At the r2SCAN+rVV10 level, BaHI [P4/nmm, tetragonal] shows a heat of formation of -1.47 eV atom⁻¹. At the r2SCAN+rVV10 level, ScTeS [Cmcm] shows a heat of formation of -1.54 eV atom⁻¹. At the r2SCAN level, CaBPO5 [P3121] shows a heat of formation of -2.87 eV atom⁻¹. At the r2SCAN level, Nb3HfO6 [R-3, rhombohedral] shows a heat of formation of -2.89 eV atom⁻¹. According to r2SCAN+rVV10, K2PrBr5 [Pnma] has a heat of formation of -2.13 eV atom⁻¹. At the r2SCAN+U+rVV10 level, VB2F8 [C2/m, monoclinic] shows a heat of formation of -3.00 eV atom⁻¹. At the r2SCAN+U level, NiGeO2 [P1, triclinic] shows a heat of formation of -1.08 eV atom⁻¹. According to r2SCAN, VNiAg2S4 [P-42m, tetragonal] has a heat of formation of -0.55 eV atom⁻¹. At the r2SCAN+rVV10 level, Ge3AsP2 [C2/m, monoclinic] shows a heat of formation of -0.03 eV atom⁻¹. According to r2SCAN, Li2EuSiO4 [P3121] has a heat of formation of -2.86 eV atom⁻¹. According to r2SCAN, Sb6O15S2 [Ccc2, orthorhombic] has a heat of formation of -1.44 eV atom⁻¹. According to r2SCAN, Ca3Li4Si2N6 [C2/m, monoclinic] has a heat of formation of -1.16 eV atom⁻¹. At the r2SCAN level, α-AgK2F4 shows a heat of formation of -2.29 eV atom⁻¹. At the r2SCAN level, CuInSiS4 [I-4] shows a heat of formation of -0.70 eV atom⁻¹. At the r2SCAN+U level, HT-CoLiO2 shows a heat of formation of -1.70 eV atom⁻¹. When CoLiO2 (R-3m) is measured, the formation enthalpy is -679.6 kJ/mol (powder, 300 K). According to r2SCAN+rVV10, Bi2Te3 [R3m, rhombohedral] has a heat of formation of -0.26 eV atom⁻¹. Measurements on Bi2Te3 (hexagonal, R-3m) find a formation enthalpy of -78.7 kJ/mol (298 K). At the r2SCAN level, Nb2SrO6 [P-31m, trigonal] shows a heat of formation of -3.10 eV atom⁻¹. According to r2SCAN+rVV10, MnRb2Se2 [Ibam, orthorhombic] has a heat of formation of -1.28 eV atom⁻¹. According to r2SCAN, Ag2CaF8 [P4/mcc, tetragonal] has a heat of formation of -2.04 eV atom⁻¹. According to r2SCAN+U, α-quartz-type FePO4 [P3_121, trigonal] has a heat of formation of -2.18 eV atom⁻¹. Measurements on FePO4 (P3121) find a formation enthalpy of -1267 kJ/mol (α, 298 K). According to r2SCAN+U, CrLaSbO6 [Cc, monoclinic] has a heat of formation of -2.47 eV atom⁻¹. At the r2SCAN level, Li2PdF6 [P42/mnm] shows a heat of formation of -2.30 eV atom⁻¹. At the r2SCAN level, Y2SiP4O15 [P2_12_12, orthorhombic] shows a heat of formation of -2.93 eV atom⁻¹. According to r2SCAN+U, RhMnCa2O6 [P2_1/m, monoclinic] has a heat of formation of -2.25 eV atom⁻¹.